Simulation summary

formula & symmetry & theory & volume [Å^3/atom] & experiment \\
\hline
monoclinic InAgCa$_{4}$ & P2$_{1}$/m & DFT (r2SCAN) & 31.5 & - \\
tetragonal Ru$_{2}$VSc & P4/mmm & DFT (r2SCAN) & 14.8 & - \\
AgZr2S4 & Fd-3m & DFT (r2SCAN) & 22.0 & - \\
orthorhombic Ti$_{6}$AsN$_{4}$ & Cmcm & DFT (r2SCAN) & 11.2 & - \\
orthorhombic C$_{5}$H$_{13}$NO & P2$_{1}$2$_{1}$2$_{1}$ & r2SCAN+rVV10 & 7.4 & volume = 8.01 Å³/atom (100 K, diffraction) \\
CePt2Zn & P63/mmc & DFT (r2SCAN) & 19.5 & - \\
cubic UCdF$_{6}$ & Fm-3m & r2SCAN+U & 21.4 & - \\
LiRuIrSi & F-43m & DFT (r2SCAN) & 12.0 & - \\
rhombohedral Zn$_{4}$Pt$_{2}$Ni & R-3m & DFT (r2SCAN) & 14.7 & - \\
rhombohedral CeCs$_{2}$Te$_{3}$O$_{12}$ & R-3m & DFT (r2SCAN) & 16.4 & - \\
TiPt2 & Cmcm & DFT (r2SCAN) & 15.4 & - \\
cubic PtBa$_{2}$LiO$_{6}$ & Fm-3m & DFT (r2SCAN) & 13.3 & - \\